PBE gives Ge substituting for Ga in InGaO3 [P63/mmc] (1 in 6) a substitution energy of 1.4 eV.
optB88-vdW predicts that the B_C defect in C [Fmmm] (1 of 64 replaced) (remark: doubtful: it includes the strain energy of another functional's geometry) has a substitution energy of 0.8 eV.
PBE gives AuCuSn₂ [R3] a density of states within about 0.4 eV of the Fermi level of 0.363 states/eV per atom.
HSE06@PBE gives a 2D sheet of ordered In₀.₅Ga₀.₅S [R3m] (2-layer stack) (remark: doubtful) an electron affinity of 4.5 eV.
PBE predicts that the (11-20) surface of HfZr2NbN4 [P-6m2] (6.2 Å film) has a work function of 3.2 eV.
PBEsol gives seifertite (SiO₂) an energy of formation of -2.8 eV per atom. As measured, SiO2 (alpha, P3121) has a formation enthalpy of -910.94 kJ/mol (298 K).
PBE predicts that the neutral V_Fe defect in marcasite FeTe₂ [Pnnm] (calculated in a cell of 24 atoms) has a density of states within about 0.4 eV of the Fermi level of 0.485 states/eV per atom, a spin polarisation near the Fermi level of -4.68 %, a net spin moment of the cell of 0.622 μB and a largest spin moment on one atom of 0.125 μB.
PET-OMAD-S (machine-learned potential) predicts that CaPb [P4/mmm] (remark: doubtful: the cell and its end members may not have kept one structure) has an energy of mixing from Ca and Pb in the Fm-3m structure of -572.4 meV/atom.
PBE gives the (001) surface of rutile HfO₂ (6.4 Å slab) (remark: doubtful: it includes the strain energy of another functional's geometry) a surface energy of 1.5 J/m².
PBE+D3(BJ) gives a 2D sheet of CeTe₃ [Cmcm] (2-layer stack) a cleavage energy of 0.5 J/m².
LDA gives a 2D sheet of PbSnO₂ [P4mm] (1L) (remark: doubtful) an electron affinity of 2.0 eV.
PBEsol predicts that the neutral V_Hf defect in a sheet of HfNbS₄ (biaxial strain ε_∥ = +1%, cell size 36 atoms) has a height between the outermost atoms of 2.996 Å, a mean outward shift of the defect site's first shell of neighbours of 0.012 Å and a largest shift of a host atom of 0.150 Å.
PBE gives the neutral Liᵢ defect in CuAu-I ordered In₀.₅Ga₀.₅As [P4̄m2] (32 atoms per supercell, pure elements as reference) a defect formation energy of -0.2 eV.
MACE-MPA-0 (machine-learned potential) predicts that HfZrNbN₃ [P3m1] has an energy of formation of -1.5 eV per atom.
PBE+D3(BJ) predicts that CdZn₃Se₂STe [Cmm2] has a hole mass (harmonic mean over directions) of 0.220 m_e and an energy of mixing from CdZn3Se3Te and CdZn3S3Te in the Pmm2 structure of 0.988 meV/atom.
PBEsol predicts that the (0001) surface of beta-Si₃N₄ (4.4 Å slab) has a mean distance to the nearest neighbour of 1.670 Å, a distance between the film's outermost nuclei of 3.614 Å and a shortest distance between two atoms of 1.613 Å.
optB88-vdW gives the (110) surface of FePt₂Ni [Pmmm] (8.6 Å slab) a density of states within about 0.2 eV of the Fermi level of 1.080 states/eV per atom, a spin polarisation near the Fermi level of -50.35 % and a largest spin moment on one atom of 3.168 μB.
PBE gives In substituting for Zn in Li4Zn4As3P [P-43m] (1 in 8) a calculated widest gap near the Fermi level of 0.410 eV and a calculated gap between filled and empty levels of 0.000 eV.
PBE gives the (110) surface of B2 HfRu [Pm-3m] (9.2 Å film) a density of states within about 0.2 eV of the Fermi level of 0.604 states/eV per atom.
PBE+D3(BJ) predicts that a 2D sheet of In₃Ga₃Se₄Te₂ [Cm] (1L) has an ionization potential of 5.5 eV.
SevenNet-0 (machine-learned potential) gives RuNbO₄ [Cmmm] a volume of 12 Å³ per atom.
LDA predicts that the (111) surface of L12 YIn₃ (10.7 Å slab) (remark: doubtful: it includes the strain energy of another functional's geometry) has a surface energy of 1.0 J/m².
RPBE gives the (001) surface of B1 ZrN (4.6 Å slab) a density of states within about 0.2 eV of the Fermi level of 0.355 states/eV per atom.
HSE06@PBE gives the (001) surface of tetragonal GeO₂ (8.7 Å slab) a calculated band gap of 2.0 eV. When bulk GeO2 (rutile, P42/mnm) is measured, the band gap is 4.68 eV (10 K, optical absorption).
PBEsol predicts that the (11-20) surface of NiZnInBi [P3m1] (8.6 Å film) has a surface energy of 0.8 J/m².
PBE predicts that the (0001) surface of Pt₂Si₃ [P6₃/mmc] (6.0 Å slab) (remark: doubtful) has a density of states within about 0.2 eV of the Fermi level of 0.335 states/eV per atom.
PBE gives ordered Hf₀.₅Zr₀.₅ [P6̄m2] a volume of 23 Å³ per atom.
PBE+D3(BJ) gives a sheet of TiSnPtSe6 [Cm] (3 layers) an ionization potential of 5.4 eV.
PBE predicts that pyrochlore Pb₂Ta₂O₇ has a lattice constant a of 10.81 Å.
PBEsol gives the Hf_Zr defect in cubic Laves phase ZrV₂ (1 of 8 replaced) a lattice constant a of 7.253 Å, a mean distance from the doped site to its 16 nearest neighbours of 3.024 Å and a change in volume per atom of -0.209 %.
r²SCAN gives the P_O defect (site 1 of 4) in ordered Sn₀.₇₅Ge₀.₂₅O₂ [Pmmm] (1 of 16 replaced) a substitution energy of 6.3 eV.
LDA predicts that a thin film exposing the (101̄0) face of MnPdGe (ca. 10 Å thick) has a net moment of 1.1 μB per atom.